DFT results

Task: estimate the PET-OMAD-S+D3(BJ) (machine-learned potential) result for PbSi7C8 (space group Pm, #6) (remark: without LO-TO splitting).
Answer: highest zone-center phonon 939 cm⁻¹

Q: What does PBE+D3 give for KCaCO3F (space group P-6m2) (-3.6% biaxial strain in the (0001) plane, other dimensions held)?
A: The mean electronic relative permittivity is 2.503, the long-wavelength refractive index (mean over directions) is 1.582 and the birefringence (extraordinary less ordinary index) is -0.133.

Task: estimate the LAK result for bismuth orthoniobate (BiNbO4) (space group P-4m2, #115).
Answer: calculated smallest direct gap 1.287 eV
Measurements on BiNbO4 (P-1) find an optical gap of 3.36 eV (at an unstated temperature, by diffuse reflectance, on a polycrystal).

Task: estimate the PBEsol result for InGa2AlO6 (space group R3, #146) (-3% biaxial strain in the (0001) plane).
Answer: energy relative to the unstrained cell 26.70 meV/atom and mean in-plane stress, positive in tension -14.21 GPa

Q: What does PBE give for NbAs (space group I41md)?
A: The volume is 17.7 Å³ per atom.
In experiments on NbAs (I41md), the volume is 17.39 Å³/atom (diffraction).

Task: estimate the PBE result for CuNiRh2F12 (space group P-1, #2) (remark: doubtful).
Answer: magnetic moment 0.31 μB per atom

Task: estimate the r2SCAN result for CaMg2Bi2 (space group P-3m1, #164) (+3% uniaxial strain along [0001]).
Answer: lattice constant a 4.722 Å, lattice constant c 7.937 Å, density 5.490 g/cm³, mean distance to the nearest neighbour 2.999 Å, shortest distance from Ca to its first shell of neighbours 3.351 Å and longest distance from Ca to its first shell of neighbours 3.351 Å
As measured, unstrained CaMg2Bi2 (Al2CaSi2 type, P-3m1) has a density of 5.8 g/cm³ (direct density measurement). As measured, unstrained CaMg2Bi2 (CaAl2Si2 type, trigonal, P-3m1) has a = 4.733, c = 7.678 Å (300 K, neutron powder diffraction).

Q: What does PBEsol give for AlCu3 (space group Pmm2, #25) (remark: doubtful)?
A: The mean Fermi velocity is 9.261 10⁵ m/s.

Q: What does PBE give for InGa3P3As (space group P3m1, #156)?
A: The lattice constant a is 4.004 Å, the lattice constant c is 13.22 Å, the density is 4.450 g/cm³ and the mean distance to the nearest neighbour is 2.426 Å.

Task: estimate the PET-OMat-S (machine-learned potential) result for Zn2Ga2C3 (space group R3m) (remark: without LO-TO splitting).
Answer: highest zone-center phonon 577 cm⁻¹

Task: estimate the r2SCAN result for Ca2Br3Cl (space group Pm) (+2.4% uniaxial strain along [001], other dimensions held).
Answer: electron effective mass 0.77 electron masses

Q: What does GFN1-xTB (tight binding) give for Ga2PAs (space group R-3m, #166)?
A: The volume is 19.0 Å³ per atom.